Simulation summary

Compound; Symmetry; Case; Method; Remark; Result; experiment
V₅S₈ (vanadium sulfide); C2/m, no. 12; -; DFT (PBEsol); -; "spin polarisation of the electronic states near the Fermi level 18.44 %; maximum local spin moment 1.361 μB"; ordered moment 1.5 μB (for V, neutron diffraction)
RuCo₂Ga₄ intermetallic; I4/mmm, no. 139; -; r2SCAN meta-GGA; -; spin polarisation of the electronic states near the Fermi level 1.43 %; -
TiPt2; -; (010) film, about 8 Å thick, with Pd for the outermost Pt; r2SCAN meta-GGA; -; "spin polarisation of the electronic states near the Fermi level 9.86 %; maximum local spin moment 0.746 μB"; -
PtPdF₅ (platinum palladium fluoride); C2/c, no. 15; Ir(Pt), 1 in 4; r2SCAN meta-GGA; -; "spin polarisation of the electronic states near the Fermi level -12.90 %; maximum local spin moment 1.096 μB"; -
Y-124 (Ba₂YCu₄O₈); -; Co(Cu) (site 1 of 2), 12.5% Co; r2SCAN+rVV10; -; "spin polarisation of the electronic states near the Fermi level -12.98 %; total magnetization of the cell 3.022 μB; maximum local spin moment 1.746 μB"; -
Ti₂Co₃Ni intermetallic; R3̄m, no. 166; Zr(Ti), 1 in 8; r2SCAN meta-GGA; -; "spin polarisation of the electronic states near the Fermi level -27.07 %; total magnetization of the cell 10.97 μB; maximum local spin moment 1.602 μB"; -
MnSe; R-3m; -; MS1; not the ground state; "spin polarisation of the electronic states near the Fermi level 14.49 %; maximum local spin moment 4.265 μB"; -
SrCuO2; Cmcm; Ru substituting for Cu, 1 in 8; HSE06 hybrid DFT; doubtful: the run may have ended in a false, metastable or unconverged electronic or spin state; "spin polarisation of the electronic states near the Fermi level 11.20 %; total magnetization of the cell 1.777 μB"; -